## AlAsInP [P3m1]
r2SCAN results
shear modulus (Hill average): 38.14 GPa
Young's modulus (Hill average): 97.26 GPa
elastic constant C11: 127.4 GPa
elastic constant C12: 50.14 GPa
elastic constant C13: 35.56 GPa

## CdSSeZn [Cm], +1% biaxial strain in the (001) plane
r2SCAN results
calculated smallest direct gap: 1.586 eV
experiment: Cd0.5Zn0.5S0.5Se0.5 (wurtzite, P63mc): band gap = 2.45 eV (film, 300 K, optical transmission)

## Be4SSe4Zn [I-4m2]
EV93 results
hole mass (harmonic mean over directions): 0.482 m_e

## rucklidgeite (Bi2PbTe4)
LDA results
lowest optical phonon at the zone centre (negative if imaginary): 33.09 cm⁻¹

## PdPt2Sc2Zr [C2/c], -1% biaxial strain in the (001) plane
PBEsol results
density of states within about 0.4 eV of the Fermi level: 0.530 states/eV per atom
energy relative to the unstrained cell: 3.006 meV/atom
mean in-plane stress, positive in tension: -2.605 GPa

## As3In5PSb [Imm2]
LAK results
hole mass (harmonic mean over directions): 0.097 m_e

## Mn3Sn [P4mm]
PBEsol results
volume: 13.8 Å³ per atom
experiment: Mn3Sn (P63/mmc): volume = 15.77 Å³/atom (diffraction)

## BrFILa [R3m]
SevenNet-l3i5+D3(BJ) (machine-learned potential) results
shear modulus (Hill average): 10.27 GPa
Young's modulus (Hill average): 26.90 GPa
elastic constant C11: 75.08 GPa
elastic constant C12: 33.13 GPa
elastic constant C13: 5.96 GPa
elastic constant C33: 22.05 GPa

## Al5As3P2 [I-4m2], at 1.5 GPa
PET-MAD-S 1.6 (machine-learned potential) results
volume: 21.5 Å³ per atom

## ε-InSe [P-6m2], -3% uniaxial strain along [0001]
rev-vdW-DF2 results
energy relative to the unstrained cell: 2.517 meV/atom
uniaxial stress, positive in tension: -0.900 GPa

## BiI6In2Na [R3]
PBEsol results
elastic Debye temperature: 69.85 K

## BeHg3S2Se2 [Fmm2]
HSE06 results
volume: 24.0 Å³ per atom